compound  symmetry  system  theory  remark  highest Γ-point phonon frequency [cm^-1]  measured
C  -  sheet, +0.8% biaxial strain in its plane  PBEsol  without LO-TO splitting  1542  -
rhombohedral AgCu<sub>3</sub>O<sub>2</sub>  R-3m  -  PBEsol  without LO-TO splitting  626  -
tetragonal NbTaCr<sub>2</sub>N<sub>2</sub>  P4mm  -  PET-OMat-S (machine-learned potential)  without LO-TO splitting  561  -
rock-salt KBr  Fm-3m  -  PBEsol  without LO-TO splitting  114  KBr (Fm-3m): highest zone-centre phonon = 115 cm⁻¹ (film, far-infrared transmission)
cubic Y<sub>3</sub>InC  Pm-3m  under biaxial strain of +2.4% in the (110) plane  optB88-vdW  without LO-TO splitting  323  -
orthorhombic ruthenium diboride (RuB<sub>2</sub>)  Pmmn  -  PBEsol  without LO-TO splitting  832  -
tetragonal CaTa<sub>2</sub>Pb<sub>2</sub>  P4/nmm  -  MACE-MPA-0 (machine-learned potential)  without LO-TO splitting  169  -
Cs2CuYBr6  Fm-3m  -  MACE-MPA-0 (machine-learned potential)  without LO-TO splitting  170  -